{"compound": "ZnAl2GeSb4", "space_group": "Pmn21", "method": "r²SCAN+rVV10", "E_form [eV/atom]": -0.11}
{"compound": "monoclinic Hf3CN", "space_group": "C2/m", "method": "r2SCAN", "E_form [eV/atom]": -1.31}
{"compound": "trigonal Cs3H2I", "space_group": "P-3m1", "method": "r²SCAN+rVV10", "E_form [eV/atom]": -0.75}
{"compound": "triclinic WNb4Ti2Al4Li4O25", "space_group": "P1", "method": "r2SCAN", "E_form [eV/atom]": -2.84}
{"compound": "tetragonal Cd2LiNa3Ge2Se8", "space_group": "P-4", "method": "r²SCAN+rVV10", "E_form [eV/atom]": -0.84}
{"compound": "tetragonal Ti2HgSrO6", "space_group": "P4_2mc", "method": "r²SCANh", "E_form [eV/atom]": -2.79}
{"compound": "trigonal Zn6NiK2", "space_group": "P321", "method": "r2SCAN", "E_form [eV/atom]": -0.07}
{"compound": "tetragonal PtK2H4", "space_group": "P4/mmm", "method": "PBE0", "E_form [eV/atom]": -0.48}
{"compound": "rhombohedral TaNa3SeS3", "space_group": "R3c", "method": "r²SCAN+rVV10", "E_form [eV/atom]": -1.28}
{"compound": "tetragonal Be2SiAs2Te", "space_group": "I-4m2", "method": "r²SCAN+rVV10", "E_form [eV/atom]": -0.33}
{"compound": "BP", "space_group": "P63mc", "lab value": "BP (phase not stated): formation enthalpy = -27.6 kcal/mol (298 K, crystalline, fluorine bomb calorimetry)", "method": "HSE06", "E_form [eV/atom]": -0.49}
{"compound": "rhombohedral Hf3SrC2N2", "space_group": "R-3m", "method": "r2SCAN", "E_form [eV/atom]": -1.32}
{"compound": "rhombohedral InSbS3", "space_group": "R-3m", "method": "r²SCAN+rVV10", "E_form [eV/atom]": -0.49}
{"compound": "hexagonal MoTi2C3", "space_group": "P6_3/mmc", "method": "r2SCAN", "E_form [eV/atom]": -0.76}
{"compound": "tetragonal Tc6Nb11H", "space_group": "I-4m2", "method": "r2SCAN", "E_form [eV/atom]": -0.31}
{"compound": "HXeF", "space_group": "R3m", "method": "r²SCAN+rVV10", "E_form [eV/atom]": -0.04}
{"compound": "orthorhombic PdTb2BaO5", "space_group": "Pnma", "method": "r2SCAN", "E_form [eV/atom]": -2.95}
{"compound": "hexagonal AlCu2Sr", "space_group": "P6_3/mmc", "method": "r2SCAN", "E_form [eV/atom]": -0.26}
{"compound": "tetragonal Ga3Hg2Cu3Ge4Te16", "space_group": "P-4", "method": "HSE06", "E_form [eV/atom]": -0.24}
{"compound": "rhombohedral Os4ReTi5", "space_group": "R-3m", "method": "r2SCAN", "E_form [eV/atom]": -0.75}
{"compound": "tetragonal TiBaO3", "lab value": "formation enthalpy = -1660 kJ/mol, or -3.441 eV/atom (298 K, Barin's thermochemical tables)", "method": "r²SCAN+rVV10", "E_form [eV/atom]": -3.49}
{"compound": "trigonal Ti2Ag3NaS6", "space_group": "P31m", "method": "r²SCAN+rVV10", "E_form [eV/atom]": -0.95}
{"compound": "tetragonal CdP2", "space_group": "I4_122", "method": "r²SCAN+rVV10", "E_form [eV/atom]": -0.17}
{"compound": "Sc2HfB4O", "space_group": "R-3m", "method": "r2SCAN", "E_form [eV/atom]": -1.57}
{"compound": "trigonal Sc3P2S", "space_group": "P-3m1", "method": "r2SCAN", "E_form [eV/atom]": -1.89}
{"compound": "rhombohedral MoV3O6", "space_group": "R3", "method": "r²SCAN+U", "E_form [eV/atom]": -2.35}
{"compound": "Re4Os2Ir", "space_group": "P21/m", "method": "r2SCAN", "E_form [eV/atom]": -0.16}
{"compound": "monoclinic Ti2B3O8", "space_group": "C2", "method": "r²SCAN+U", "E_form [eV/atom]": -2.86}
{"compound": "trigonal Ca7Sr4Li2Si4S14", "space_group": "P-3m1", "method": "r²SCAN+rVV10", "E_form [eV/atom]": -1.95}
{"compound": "MgCo(CO3)2", "space_group": "R-3", "method": "r²SCAN+U", "E_form [eV/atom]": -1.91}
{"compound": "orthorhombic GaNdO3", "method": "HSE06", "E_form [eV/atom]": -2.76}
{"compound": "orthorhombic NiFe2H", "space_group": "Immm", "method": "r2SCAN", "E_form [eV/atom]": 0.02}